Co$_2$Mn$_{0.75}$Hf$_{0.25}$Sn (No. 225), chemically disordered alloy
functional: r²SCAN
heat of formation: -0.18 eV/atom

Mn3Ag0.5Cu0.5N (Pm-3m), random alloy
functional: r²SCAN
heat of formation: -0.32 eV/atom

La2CrN4 (Pnma)
functional: r²SCAN
heat of formation: -1.36 eV/atom

2H-molybdenum(IV) selenide
functional: r2SCAN+rVV10
heat of formation: -0.76 eV/atom
lab value: formation enthalpy -234.2 kJ/mol (powder, 298.15 K, fluorine-combustion calorimetry)

(Sc$_{0.625}$Gd$_{0.375}$)$_2$O$_3$ (No. 206), chemically disordered alloy
functional: r²SCAN
heat of formation: -3.76 eV/atom

monoclinic Ti$_4$CoS$_8$ (No. 12)
functional: r²SCAN
heat of formation: -1.43 eV/atom

Ru0.5Ir0.5O2 (P42/mnm), random alloy
functional: r²SCAN
heat of formation: -1.08 eV/atom

Ni$_{2.167}$Co$_{0.833}$V$_2$O$_8$ (No. 64), chemically disordered alloy
functional: r2SCAN+U
heat of formation: -1.90 eV/atom

Ti$_3$TeSe$_3$ (No. 12), chemically disordered alloy
functional: r2SCAN+rVV10
heat of formation: -1.23 eV/atom

CdTe0.486Se0.514 (F-43m), random alloy
functional: r2SCAN+rVV10
heat of formation: -0.61 eV/atom

orthorhombic Bi$_2$O$_6$Se (No. 68)
functional: r²SCAN
heat of formation: -1.09 eV/atom

Cs2HgHfCl6 (R-3m)
functional: r2SCAN+rVV10
heat of formation: -2.06 eV/atom

Al$_{0.746}$Pt$_{0.254}$ (No. 225), chemically disordered alloy
functional: r²SCAN
heat of formation: -0.52 eV/atom

hexagonal yttrium orthoscandate (No. 194)
functional: r²SCAN
heat of formation: -3.83 eV/atom

Co0.733Fe0.267Al (Pm-3m), random alloy
functional: r²SCAN
heat of formation: -0.44 eV/atom

Pd$_{0.25}$Ir$_{0.75}$Si (No. 62), chemically disordered alloy
functional: r²SCAN
heat of formation: -0.72 eV/atom

LaYBiO$_2$ (No. 139), chemically disordered alloy
functional: r²SCAN
heat of formation: -2.93 eV/atom

Nb$_{2.5}$V$_{2.5}$Se$_4$ (No. 87), chemically disordered alloy
functional: r²SCAN
heat of formation: -0.78 eV/atom

Hf(S$_{0.111}$Se$_{0.889}$)$_2$ (No. 164), chemically disordered alloy
functional: r2SCAN+rVV10
heat of formation: -1.57 eV/atom

chalcopyrite magnesium germanium diphosphide
functional: r²SCAN
heat of formation: -0.40 eV/atom

Co2FeAl0.5Si0.5 (Fm-3m), random alloy
functional: r²SCAN
heat of formation: -0.43 eV/atom

CuGa0.5B0.5S2 (I-42d), random alloy
functional: r²SCAN
heat of formation: -0.55 eV/atom

monoclinic C$_{18}$H$_8$O$_6$Re$_2$ (No. 14)
functional: r2SCAN+rVV10
heat of formation: -0.21 eV/atom

triclinic VLiI$_4$ (No. 2)
functional: r2SCAN+U+rVV10
heat of formation: -0.84 eV/atom

Gd(OH)2I (P21/m)
functional: r2SCAN+rVV10
heat of formation: -2.05 eV/atom

V$_{0.75}$Ti$_{0.25}$O$_2$ (No. 62), chemically disordered alloy
functional: r2SCAN+U
heat of formation: -2.61 eV/atom

W$_{0.744}$Sn$_{0.256}$S$_2$ (No. 160), chemically disordered alloy
functional: r2SCAN+rVV10
remark: The semilocal gap was 0.10 eV narrower at other k-points than at the end members' valleys, so the gap is too wide by about that
heat of formation: -0.59 eV/atom

Zr$_5$Pt$_{0.75}$Ir$_{2.25}$ (No. 193), chemically disordered alloy
functional: r²SCAN
heat of formation: -0.84 eV/atom

NdRh2P2 (P4/nmm)
functional: r²SCAN
heat of formation: -1.22 eV/atom

antiperovskite AlLa$_3$N
functional: r2SCAN+rVV10
heat of formation: -0.91 eV/atom

triclinic AuSeO$_3$Cl (No. 2)
functional: r2SCAN+rVV10
heat of formation: -0.57 eV/atom

TiSb3S8 (R-3m)
functional: r2SCAN+rVV10
heat of formation: -0.53 eV/atom